DFT results

1. MoFe (Cmme), +1% uniaxial strain along [100]: EAM (force field) energy relative to the unstrained structure 0.982 meV atom⁻¹, applied uniaxial stress (σ > 0 for tension) 2.267 GPa
2. rutile SnO2 (P42/mnm), -2% uniaxial strain along [001]: LDA energy relative to the unstrained structure 4.680 meV atom⁻¹, applied uniaxial stress (σ > 0 for tension) -6.218 GPa
3. ordered InSe0.5S0.5 (R3m): SevenNet-l3i5+D3(BJ) (machine-learned potential) (remark: without LO-TO splitting) highest optical phonon frequency at Γ 263 cm^-1
4. RbTa2O5 (Cmmm): SevenNet-0 (machine-learned potential) volume 13.1 Å³/atom
5. In4TeSeS2 (P3m1), +3% biaxial strain in the (0001) plane, other dimensions held: HSE03 (remark: doubtful: the step to a band edge, which was taken from another method's bands, may not hold here) computed lowest direct bandgap 0.527 eV
6. B32 LiZn: WC density of states within about 0.2 eV of the Fermi energy 0.304 states/eV per atom, mean carrier speed at the Fermi energy 10.18 10⁵ m/s
7. YScInN3 (C2/m): WC computed lowest direct bandgap 1.459 eV
8. A-type La2O3, -0.8% biaxial strain in the (0001) plane: PBEsol (remark: without LO-TO splitting) highest optical phonon frequency at Γ 440 cm^-1; vs experimental value: unstrained La2O3 (P-3m1): highest zone-centre phonon = 408 cm⁻¹ (single crystal, Raman spectroscopy)
9. CoCuSnBi (P3m1): rSCAN density of states within about 0.2 eV of the Fermi energy 0.588 states/eV per atom
10. Fe3PtNi4 (R-3m), +1.5% biaxial strain in the (0001) plane: PBEsol volume 11.7 Å³/atom
11. FeCo2 (P-3m1): PBE density of states within about 0.2 eV of the Fermi energy 0.984 states/eV per atom, mean carrier speed at the Fermi energy 3.062 10⁵ m/s, DOS spin polarization near EF -60.09 %, maximum local spin moment 2.434 μB
12. CoTiAl2 (P4/mmm): PET-OMat-S (machine-learned potential) G_VRH 82.23 GPa, Young's modulus E in the Hill approximation 203.9 GPa, elastic stiffness c11 213.2 GPa, elastic stiffness c12 68.95 GPa, elastic stiffness c13 104.9 GPa, elastic stiffness c33 193.9 GPa